First-principles data

| crystal | space group | system | functional | remark | E_vac − E_VBM [eV] | measured |
|---|---|---|---|---|---|---|
| rhombohedral YOF | R-3m | (0001) surface, 18.8 Å film | DFT (PBEsol) | - | 6.41 | - |
| InGaAl2P4 | Cm | (010) surface, 7.9 Å film | DFT (PBEsol) | - | 5.56 | - |
| (0 1 0)-oriented monoclinic GeSiO4 surface | Pc, No. 7 | 14.1 Å thick | HSE06@PBE | - | 9.40 | - |
| (11-20)-oriented rhombohedral Ga2PSb surface | R3m, No. 160 | 6.2 Å thick | vdW-DF | - | 4.87 | - |
| mohite (dicopper tin trisulfide) | - | (0 1 0)-oriented surface, 5.7 Å thick | r2SCAN+rVV10 | - | 5.05 | Cu2SnS3 (Cc): ionisation energy 5.18 eV (powder, photoemission yield spectroscopy) |
| (0 1 0)-oriented monoclinic hafnium titanate surface | P2_1/m, No. 11 | 7.3 Å thick | DFT (PBE) | - | 7.37 | - |
| (1 1 0)-oriented tetragonal NaLiCl2 surface | P4/mmm, No. 123 | 13.4 Å thick | HSE06 hybrid DFT | - | 7.68 | - |
| monoclinic CdBiO2Cl | P2_1/m, No. 11 | nanosheet, number of layers: 2 | PBE+D3 | - | 7.02 | - |
| monoclinic Sn4S5Se3 | Pm, No. 6 | nanosheet, number of layers: 2 | DFT-LDA | doubtful | 6.21 | - |
| tungsten disulfide | - | neutral tungsten vacancy in a sheet, periodic cell with 36 atoms | HSE06 hybrid DFT | - | 6.10 | - |
| ZrSSe | P3m1 | sheet, 1 layer | HSE06@PBE | - | 6.32 | - |
| (1 0 0)-oriented PbFCl-type lanthanum oxychloride surface | - | 8.3 Å thick | WC | - | 5.81 | - |
| (0 0 1)-oriented scheelite-type zirconium silicate surface | - | 10.5 Å thick | HSE06@PBE | - | 8.69 | - |
| (1 1 0)-oriented tetragonal CsTlClI surface | P4mm, No. 99 | 14.1 Å thick | HSE06@PBE | - | 5.53 | - |
| orthorhombic PbSnO2 | Pmma, No. 51 | nanosheet, number of layers: 2 | revTPSS | - | 4.21 | - |
| Cd2SSe | P3m1 | (11-20) surface, 8.4 Å film | optB86b-vdW | - | 6.08 | - |
| (1 0 0)-oriented tetragonal InGa4As5 surface | I-4, No. 82 | 18.2 Å thick | DFT (PBEsol) | - | 4.95 | - |
| fluorite CdF2 | Fm-3m | (111) surface, 6.2 Å film | rVV10 | - | 8.36 | CdF2 (Fm-3m): ionisation energy 11.7 eV (photoemission threshold, Ar-sputtered and annealed surface, UPS) |
| monoclinic Ge2SSe | P2_1/m, No. 11 | nanosheet, number of layers: 2 | r2SCAN+rVV10 | - | 4.91 | Ge2SSe (alloy, Pnma): ionisation energy 5.6 eV (XPS) |
| (11-20)-oriented rhombohedral B2NP surface | R3m, No. 160 | 8.7 Å thick | DFT-LDA | - | 5.01 | - |
| (0 1 0)-oriented monoclinic HfSnO4 surface | P2_1/c, No. 14 | 7.2 Å thick | DFT (PBE) | - | 7.54 | - |
| (0 1 0)-oriented monoclinic iron arsenic sulfide surface | P2_1/c, No. 14 | 11.2 Å thick | DFT (PBE) | doubtful | 4.78 | - |
| (1 1 0)-oriented orthorhombic Ga2Al2PN3 surface | Fmm2, No. 42 | 11.9 Å thick | HSE06@PBE | - | 5.10 | - |
| (11-20)-oriented trigonal InGaAsSb surface | P3m1, No. 156 | 6.4 Å thick | PBE+D3 | - | 4.89 | - |